{"compound": "Pd2Y3Si3", "space_group": "P2_1/m", "system": "neutral vacancy on the Si sublattice (VSi) (4-fold site), 32-atom cell", "method": "DFT (PBEsol)", "electronic density of states near the Fermi level (within about 0.4 eV) [states/eV per atom]": 0.528}
{"compound": "MnIn4CuSe8", "space_group": "R3m", "system": "neutral vacancy on the In sublattice (VIn) (4-fold site), 28-atom cell", "method": "DFT (PBEsol)", "electronic density of states near the Fermi level (within about 0.4 eV) [states/eV per atom]": 0.473, "electron spin polarization in an energy window around EF [%]": 15.79, "total spin magnetic moment of the cell [μ_B]": 5.733, "largest local magnetic moment (spin contribution) [μ_B]": 3.245}
{"compound": "AlCu2TeSe2", "space_group": "Cm", "system": "Cl substituting for Te (ClTe), 1 in 6", "method": "MACE-MPA-0 (machine-learned potential)", "substitution energy E_sub [eV]": -1.18}
{"compound": "AlBN2", "space_group": "P-4m2", "system": "(100) surface, 7.0 Å film", "method": "HSE12s", "computed lowest direct band-gap energy E_dir [eV]": 3.792}
{"compound": "Al2AsSb", "space_group": "Pmc2_1", "system": "(010)-oriented surface, 7.2 Å film", "method": "HLE16", "conduction band minimum below the vacuum level [eV]": 4.68}
{"compound": "Li2O (lithium oxide)", "space_group": "Fm-3m", "system": "(311)-oriented surface, 13.8 Å film", "method": "HISS", "conduction band minimum below the vacuum level [eV]": 1.08}
{"compound": "GaNiPdBa", "space_group": "R3m", "system": "(11-20)-oriented surface, 8.6 Å film", "method": "DFT-LDA", "electronic density of states near the Fermi level (within about 0.2 eV) [states/eV per atom]": 0.559}
{"compound": "MgZrSb2", "space_group": "P-3m1", "system": "(10-10) surface, 14.1 Å film", "method": "MS-B86bl", "remark": "doubtful: it includes the strain energy of another functional's geometry", "specific surface energy [J/m2]": 0.75}
{"compound": "Sc8C3NS3", "space_group": "R-3m", "system": "Hf substituting for Sc (HfSc) (6-fold site), 1 in 16", "method": "r2SCAN+SOC", "electronic density of states near the Fermi level (within about 0.4 eV) [states/eV per atom]": 0.314}
{"compound": "Fe3Al2Si3", "space_group": "P-1", "method": "HSEsol", "computed largest energy gap near the Fermi level [eV]": 0.951, "computed energy gap between occupied and unoccupied states [eV]": 0.951, "lab value": "band gap 0.18 eV (polycrystal, Arrhenius plot of resistivity)"}
{"compound": "MgHfCuZn", "space_group": "F-43m", "system": "neutral Hf-on-Cu antisite, 32-atom cell", "method": "r2SCAN meta-GGA", "electronic density of states near the Fermi level (within about 0.4 eV) [states/eV per atom]": 0.412}
{"compound": "Au3Mg4As", "space_group": "R-3m", "system": "Ag substituting for Au (AgAu) (14-fold site), 1 in 12", "method": "AM05", "electronic density of states near the Fermi level (within about 0.4 eV) [states/eV per atom]": 0.281}
{"compound": "Sc2MnC2", "space_group": "C2/m", "method": "r2SCAN meta-GGA", "min. internuclear distance [Å]": 1.788}
{"compound": "Sc2S2Te", "space_group": "Immm", "system": "(010)-oriented surface, 5.1 Å film", "method": "r2SCAN meta-GGA", "conduction band minimum below the vacuum level [eV]": 3.86}
{"compound": "GaIn6P4As3", "space_group": "P1", "method": "LMBJ", "computed largest energy gap near the Fermi level [eV]": 1.068, "computed energy gap between occupied and unoccupied states [eV]": 1.068}
{"compound": "MoCu", "space_group": "P4/mmm", "system": "V substituting for Mo, 1 in 16", "method": "mBEEF", "electronic density of states near the Fermi level (within about 0.4 eV) [states/eV per atom]": 0.696}
{"compound": "NiHfGe2", "space_group": "P4/nmm", "system": "(100)-oriented surface, 7.6 Å film", "method": "r2SCAN meta-GGA", "work function [eV]": 4.29}
{"compound": "CsO3Br", "space_group": "R3m", "system": "(11-20)-oriented surface, 12.9 Å film", "method": "MS1", "IP [eV]": 6.57}
{"compound": "GaZnPd2Sr", "space_group": "I-4m2", "system": "neutral vacancy on the Pd sublattice (VPd), 25-atom cell, from the pure elements", "method": "OFR2", "remark": "doubtful: it includes the strain energy of another functional's geometry", "formation energy E_f [eV]": 1.54}
{"compound": "ScYCSe", "space_group": "R3m", "system": "(11-20)-oriented surface, 8.9 Å film", "method": "r2SCAN+rVV10", "conduction band minimum below the vacuum level [eV]": 3.10}
{"compound": "B19 RhMo", "space_group": "Pmma", "method": "DFT-LDA", "remark": "doubtful: it includes the strain energy of another functional's geometry", "formation energy from the elements [eV per atom]": -0.23}
{"compound": "Mg7CdSi4", "space_group": "P-43m", "method": "MS-PBEl", "computed VBM–CBM gap [eV]": 0.00}
{"compound": "VHf5C2N4", "space_group": "P3m1", "system": "neutral vacancy on the C sublattice (v_C) (next to 3 Hf and 3 V), 48-atom cell", "method": "DFT (PBEsol)", "electronic density of states near the Fermi level (within about 0.4 eV) [states/eV per atom]": 0.327, "electron spin polarization in an energy window around EF [%]": 0.50, "total spin magnetic moment of the cell [μ_B]": 0.235, "largest local magnetic moment (spin contribution) [μ_B]": 0.333}
{"compound": "SrAu6Si", "space_group": "R-3m", "system": "(10-10) surface, 9.7 Å film", "method": "r2SCAN meta-GGA", "average distance from each atom to its closest neighbor [Å]": 2.574, "separation of the film's two opposite outermost atomic planes [Å]": 8.634, "min. internuclear distance [Å]": 2.419}